{"formula": "L10 RhV", "xc": "MACE-MPA-0 (machine-learned potential)", "volume [Å³/atom]": 13.7, "measured": "volume = 13.58 Å³/atom (diffraction)"}
{"formula": "L21 Co2MnSn", "case": "+1.5% isotropic strain within the (001) plane", "xc": "DFT (r2SCAN)", "volume [Å³/atom]": 13.4, "measured": "unstrained Co2MnSn (Fm-3m): volume = 13.57 Å³/atom (diffraction)"}
{"formula": "CaSb2O6", "sg": "C2/m", "xc": "PET-MAD-S 1.6 (machine-learned potential)", "volume [Å³/atom]": 14.0, "measured": "CaSb2O6 (P-31m): volume = 13.27 Å³/atom (294 K, diffraction)"}
{"formula": "RbLi5O6", "sg": "Imm2", "xc": "DFT (r2SCAN)", "volume [Å³/atom]": 11.3}
{"formula": "rhombohedral Ac2H4S", "sg": "No. 166", "xc": "r2SCAN+SOC", "volume [Å³/atom]": 16.6}
{"formula": "orthorhombic RbLiBr2 (rubidium lithium bromide)", "sg": "No. 71", "case": "under 6 GPa", "xc": "DFT (PBEsol)", "volume [Å³/atom]": 24.6, "measured": "RbLiBr2 (Cmcm) at ambient pressure: volume = 31.56 Å³/atom (diffraction)"}
{"formula": "Cu2CdGeTe4", "sg": "I-42m", "xc": "MACE-MPA-0 (machine-learned potential)", "volume [Å³/atom]": 29.9}
{"formula": "orthorhombic VB4 (vanadium boride)", "sg": "No. 71", "xc": "DFT (PBEsol)", "volume [Å³/atom]": 7.7}